DFT-PBEsol predicts that Co8N in Fm-3m (+4.5% shear deformation between [001] and [110]) has a density of states within about 0.2 eV of the Fermi level of 1.117 states/eV per atom, a spin polarisation near the Fermi level of -53.95 %, a largest spin moment on one atom of 1.915 μB, an energy relative to the unstrained cell of 8.304 meV/atom and a shear stress of 5.980 GPa.
DFT-r2SCAN gives WMnCrAl in F-43m a density of states within about 0.2 eV of the Fermi level of 0.662 states/eV per atom, a mean Fermi velocity of 2.279 10⁵ m/s, a spin polarisation near the Fermi level of -97.25 % and a largest spin moment on one atom of 1.547 μB.
DFT-PBEsol predicts that Zr2Co2Ni in Immm has a density of states within about 0.2 eV of the Fermi level of 1.158 states/eV per atom, a shear modulus (Hill average) of 35.58 GPa, a Young's modulus (Hill average) of 100.0 GPa, a Poisson's ratio (Hill average) of 0.405, a longitudinal speed of sound in a polycrystal of 5.234 km/s and a transverse speed of sound in a polycrystal of 2.088 km/s.
optB86b-vdW gives Pt3Re in I4/mmm a density of states within about 0.2 eV of the Fermi level of 0.685 states/eV per atom and a mean Fermi velocity of 5.033 10⁵ m/s.
DFT-PBEsol gives AlW2C in P63/mmc (biaxially strained by -2.25% in the (10-10) plane, cell otherwise fixed) a density of states within about 0.2 eV of the Fermi level of 0.557 states/eV per atom, an energy relative to the unstrained cell of 24.15 meV/atom and a mean in-plane stress, positive in tension of -13.95 GPa.
DFT-r2SCAN predicts that Al2Cu2ZrY in P-6m2 has a density of states within about 0.2 eV of the Fermi level of 0.808 states/eV per atom.
DFT-r2SCAN gives AgPdCuSn in I-4m2 a density of states within about 0.2 eV of the Fermi level of 0.342 states/eV per atom, a mean Fermi velocity of 9.624 10⁵ m/s, a Drude plasma energy (mean over directions) of 7.356 eV, a Drude plasma energy (in the basal plane) of 7.165 eV, a Drude plasma energy (along c) of 7.723 eV and a resistivity times mean free path, ρλ (mean over directions) of 9.123 10⁻¹⁶ Ω m².
WC gives Hf3TiPb2 in Fmm2 a density of states within about 0.2 eV of the Fermi level of 0.465 states/eV per atom.
DFT-HSE06 predicts that GaV4Ge in P4/mmm has a density of states within about 0.2 eV of the Fermi level of 0.410 states/eV per atom.
rSCAN gives nickel digermanide (NiGe2) in Fm-3m a density of states within about 0.2 eV of the Fermi level of 0.345 states/eV per atom and a mean Fermi velocity of 8.383 10⁵ m/s.
rMS-RPBEl gives La2CaTe3 in P-3m1 a density of states within about 0.2 eV of the Fermi level of 0.451 states/eV per atom.
DFT-PBEsol gives Ge5Si2C in P3m1 (+0.75% uniaxial strain along [11-20]) a density of states within about 0.2 eV of the Fermi level of 0.089 states/eV per atom, an energy relative to the unstrained cell of 0.418 meV/atom and a uniaxial stress, positive in tension of 0.948 GPa.
MS2 gives HgNaCs2F6 in Fm-3m (at p = 4 GPa) (remark: doubtful: the average over energy may be far from the value at the Fermi level itself, and can even change the other way) a density of states within about 0.2 eV of the Fermi level of 0.832 states/eV per atom.
WC gives Ti3Cd2 in R-3m a density of states within about 0.2 eV of the Fermi level of 1.144 states/eV per atom, a spin polarisation near the Fermi level of 1.74 % and a largest spin moment on one atom of 0.725 μB.
DFT (LDA) gives YB in Cmcm a density of states within about 0.2 eV of the Fermi level of 0.669 states/eV per atom and a mean Fermi velocity of 4.058 10⁵ m/s.
Experiment gives unstrained Ni3Al (cubic Cu3Au type (L1_2), Pm-3m) an ordered moment of 0.075 μB (for Ni, magnetisation). r2SCAN+SOC predicts that γ′-trinickel aluminide in Pm-3m (+2.4% biaxial strain parallel to (110)) has a density of states within about 0.2 eV of the Fermi level of 0.610 states/eV per atom, a largest spin moment on one atom of 0.337 μB and a largest orbital moment on one atom, in size of 0.021 μB.
HSEsol predicts that GaLi3 in Fm-3m (biaxially strained by -3.6% in the (110) plane, cell otherwise fixed) has a density of states within about 0.2 eV of the Fermi level of 0.318 states/eV per atom, a mean Fermi velocity of 9.796 10⁵ m/s, an energy relative to the unstrained cell of 9.741 meV/atom and a mean in-plane stress, positive in tension of -3.178 GPa.
OFR2 predicts that Ti2Hf2CN in Pm has a density of states within about 0.2 eV of the Fermi level of 0.522 states/eV per atom.
DFT-HSE06 gives Al3V2 in C2/m (uniaxial strain ∥ [001]: +1%) a density of states within about 0.2 eV of the Fermi level of 0.222 states/eV per atom, an energy relative to the unstrained cell of 0.880 meV/atom and a uniaxial stress, positive in tension of 2.048 GPa.
DFT-HSE06 predicts that Al3PtRhRu in Amm2 has a density of states within about 0.2 eV of the Fermi level of 0.151 states/eV per atom.
LDA (VWN) predicts that NiHf6Ge2 in P-62m has a density of states within about 0.2 eV of the Fermi level of 0.969 states/eV per atom.
DFT-r2SCAN predicts that Al3Co in P63/mmc has a density of states within about 0.2 eV of the Fermi level of 0.175 states/eV per atom.
r2SCAN+SOC gives VTaMo2C4 in R-3m a density of states within about 0.2 eV of the Fermi level of 0.528 states/eV per atom.
DFT-PBEsol predicts that Mn3HgSeTe3 in P3m1 (remark: not the ground state) has a density of states within about 0.2 eV of the Fermi level of 0.363 states/eV per atom, a spin polarisation near the Fermi level of -56.21 % and a largest spin moment on one atom of 4.434 μB.